Simulation summary

Crystal, Symmetry, Case, Theory, Remark, Result, expt.
ferroelectric LiTaO3, R3c, "Zr substituting for Ta, 1 in 8", DFT-HSE06, -, calculated largest gap near EF 4.924 eV; calculated highest occupied to lowest unoccupied eigenvalue gap 0.000 eV; net spin magnetic moment per cell 1 μ_B; largest on-site spin moment 0.156 μ_B, undoped LiTaO3 (R3c): band gap 4.7 eV
B3 zinc oxide, -, -, PBE+D3(BJ), -, calculated largest gap near EF 0.862 eV; calculated highest occupied to lowest unoccupied eigenvalue gap 0.862 eV, band gap 3.27 eV (zinc blende)
BaFe2S4, P63, "substitutional Zn on the Fe site (Zn_Fe), substituted fraction x = 1/8", HSE03, -, calculated largest gap near EF 0.512 eV; calculated highest occupied to lowest unoccupied eigenvalue gap 0.000 eV; net spin magnetic moment per cell 4 μ_B; largest on-site spin moment 3.552 μ_B, -
ordered Hf0.5Zr0.5GeO4, C2, "neutral Hf antisite on the Ge site (Hf_Ge) (site 1 of 2), simulation box of 24 atoms", DFT-PBEsol, doubtful: it relaxed to a cell whose proportions differ from the given one's by over 8%, calculated largest gap near EF 4.165 eV; calculated highest occupied to lowest unoccupied eigenvalue gap 4.165 eV, -
alpha-silicon nitride, -, "substitutional O on the N site (O_N) (site 4 of 4), substituted fraction x = 1/16", rev-vdW-DF2, -, calculated largest gap near EF 4.250 eV; calculated highest occupied to lowest unoccupied eigenvalue gap 0.000 eV, "undoped Si3N4 (P31c): optical gap 5.6 eV (powder, diffuse reflectance edge)"
HfTiS4, P-3m1, -, DFT-HSE06, -, calculated largest gap near EF 0.856 eV; calculated highest occupied to lowest unoccupied eigenvalue gap 0.856 eV, -
alpha-lead dioxide, -, "neutral Pb vacancy (V_Pb), simulation box of 24 atoms", PBE0, -, calculated largest gap near EF 1.268 eV; calculated highest occupied to lowest unoccupied eigenvalue gap 1.268 eV; net spin magnetic moment per cell 4 μ_B; largest on-site spin moment 0.859 μ_B, "undoped PbO2 (β, P42/mnm): optical gap 1.7 eV"
GaAlO3, R-3, "substitutional Zn on the Al site (Zn_Al), Zn doping level: 7.14%", DFT-PBE, -, calculated largest gap near EF 3.386 eV; calculated highest occupied to lowest unoccupied eigenvalue gap 0.000 eV, "GaAlO3 (alloy, R-3c): band gap 6.45 eV (film, XPS energy-loss onset)"
germanium nitride, P31c, "neutral N vacancy (V_N) (site 2 of 4), simulation box of 28 atoms", optB88-vdW, -, calculated largest gap near EF 1.350 eV; calculated highest occupied to lowest unoccupied eigenvalue gap 0.000 eV, -
RbKSn2O3, R-3m, under +1% of biaxial strain in the (0001) plane (on the ordered crystal's own axes), DFT-PBE, -, calculated largest gap near EF 1.149 eV; calculated highest occupied to lowest unoccupied eigenvalue gap 1.149 eV, -
Ga6Se3Te2S, -, "neutral Te antisite on the Se site (Te_Se) (site 1 of 2) in a sheet, simulation box of 36 atoms", PBE0@PBE, -, calculated largest gap near EF 3.556 eV; calculated highest occupied to lowest unoccupied eigenvalue gap 3.556 eV, -
AlGa2As3, Cm, "neutral As vacancy (V_As) (next to 2 Al and 2 Ga), simulation box of 36 atoms", DFT (LDA), -, calculated largest gap near EF 0.287 eV; calculated highest occupied to lowest unoccupied eigenvalue gap 0.000 eV, -
La3YO6, Cm, "neutral Y antisite on the La site (Y_La) (site 2 of 3), simulation box of 30 atoms", DFT-PBE, -, calculated largest gap near EF 3.915 eV; calculated highest occupied to lowest unoccupied eigenvalue gap 3.915 eV, -
ordered W0.5Mo0.5S1.5Te0.5, P3m1, "-1.5% biaxial strain in the (0001) plane, indexed on the ordered cell", PBE+D3(BJ), -, calculated largest gap near EF 0.541 eV; calculated highest occupied to lowest unoccupied eigenvalue gap 0.541 eV, -
GeSb2Se2Te2, -, sheet, rVV10, -, calculated largest gap near EF 0.407 eV; calculated highest occupied to lowest unoccupied eigenvalue gap 0.407 eV, -
MgHfTa2O8, P2, -, HSE06@PBE, -, calculated largest gap near EF 5.780 eV; calculated highest occupied to lowest unoccupied eigenvalue gap 5.780 eV, -